Simulation summary

Sc2CuAgSe4 in No. 121, uniaxially strained by +1.5% along [001], zero transverse strain by GGA-PBEsol (remark: without LO-TO splitting) → highest Γ-point phonon frequency 267 1/cm
CaBaOS in No. 186 by SevenNet-0 (machine-learned potential) (remark: without LO-TO splitting) → highest Γ-point phonon frequency 541 1/cm
MoTaSe4 in P-6m2, on the lattice of MoVSe4 by HSE06+D3(BJ) (remark: without LO-TO splitting) → highest Γ-point phonon frequency 372 1/cm
SrAg5 in F-43m by HSE (remark: without LO-TO splitting) → highest Γ-point phonon frequency 201 1/cm
ZrSnSSe3 in P3m1, at 1.5 GPa by rVV10 (remark: without LO-TO splitting) → highest Γ-point phonon frequency 291 1/cm
CoRhFeSi in No. 216 by MACE-MPA-0 (machine-learned potential) (remark: without LO-TO splitting) → highest Γ-point phonon frequency 276 1/cm
Pd2Na in No. 227 by HISS (remark: without LO-TO splitting) → highest Γ-point phonon frequency 270 1/cm
V5Ta2 in No. 139 by PET-OMAD-S (machine-learned potential) (remark: without LO-TO splitting) → highest Γ-point phonon frequency 255 1/cm
ordered Mg0.25Cd0.5Hg0.25S in No. 6, uniaxial [001] strain of -2.4% by GGA-PBEsol (remark: without LO-TO splitting) → highest Γ-point phonon frequency 341 1/cm
Ga3NAs2 in No. 25 by GGA-PBEsol (remark: without LO-TO splitting) → highest Γ-point phonon frequency 568 1/cm
rock-salt ScS in No. 225, uniaxial [001] strain of -2.25% by SOGGA (remark: without LO-TO splitting) → highest Γ-point phonon frequency 383 1/cm
In3GaAs4 in P3m1 by GGA-PBEsol (remark: without LO-TO splitting) → highest Γ-point phonon frequency 244 1/cm
TaSi2 in Fddd, +6.75% shear strain between [100] and [001] by HISS (remark: without LO-TO splitting) → highest Γ-point phonon frequency 486 1/cm
ordered Cd0.6Zn0.4S0.2Te0.8 in No. 8, (010) biaxial strain, ε = -2.4% by GGA-PBEsol (remark: without LO-TO splitting) → highest Γ-point phonon frequency 301 1/cm
Al7P2As3Sb2 in No. 160, (10-10) biaxial strain, ε = -1.5% by GGA-PBEsol (remark: without LO-TO splitting) → highest Γ-point phonon frequency 450 1/cm
α-GeSe in No. 62 by BEEF-vdW (remark: without LO-TO splitting) → highest Γ-point phonon frequency 222 1/cm; vs expt.: GeSe (gamma, hexagonal layered, P63mc): highest zone-centre phonon = 269 cm⁻¹ (Raman spectroscopy)
GaNi4Y in No. 65 by r²SCAN (remark: without LO-TO splitting) → highest Γ-point phonon frequency 312 1/cm
Al4NbLu in No. 216 by rev-vdW-DF2 (remark: without LO-TO splitting) → highest Γ-point phonon frequency 484 1/cm
Al5GaSbAs5 in No. 156 by GGA-PBEsol (remark: without LO-TO splitting) → highest Γ-point phonon frequency 380 1/cm
ordered RbNa0.5Li0.5ZnO2 in No. 8 by GGA-PBEsol (remark: without LO-TO splitting) → highest Γ-point phonon frequency 608 1/cm
InCu4Lu in No. 216 by GGA-PBEsol (remark: without LO-TO splitting) → highest Γ-point phonon frequency 290 1/cm
Ni2RuY3 in No. 123 by GGA-PBEsol (remark: without LO-TO splitting) → highest Γ-point phonon frequency 204 1/cm
CdBa2H6 in No. 225 by GGA-PBEsol (remark: without LO-TO splitting) → highest Γ-point phonon frequency 1189 1/cm
GaTa8 in No. 139 by PET-OMat-S (machine-learned potential) (remark: without LO-TO splitting) → highest Γ-point phonon frequency 183 1/cm
Au2Pt in No. 12, uniaxial [100] strain of +2.4% by EAM (force field) (remark: without LO-TO splitting) → highest Γ-point phonon frequency 137 1/cm
TiZr3O in No. 221 by HSEsol+SOC (remark: without LO-TO splitting) → highest Γ-point phonon frequency 519 1/cm
Al4PtRh3 in No. 47 by GGA-PBEsol (remark: without LO-TO splitting) → highest Γ-point phonon frequency 336 1/cm
CaGeF6 in No. 148 by GGA-PBEsol (remark: without LO-TO splitting) → highest Γ-point phonon frequency 631 1/cm
Mo2VS5Se in No. 156 by rVV10 (remark: without LO-TO splitting) → highest Γ-point phonon frequency 437 1/cm
ordered AlP0.6As0.4 in No. 5 by MACE-MPA-0 (machine-learned potential) (remark: without LO-TO splitting) → highest Γ-point phonon frequency 403 1/cm
rhombohedral GeTe, 2 GPa by GGA-PBEsol (remark: without LO-TO splitting) → highest Γ-point phonon frequency 110 1/cm; vs expt.: GeTe (rhombohedral ferroelectric, R3m) at ambient pressure: highest zone-centre phonon = 127 cm⁻¹ (Raman scattering)
Ir3Si2Al in No. 123 by GGA-PBEsol (remark: without LO-TO splitting) → highest Γ-point phonon frequency 441 1/cm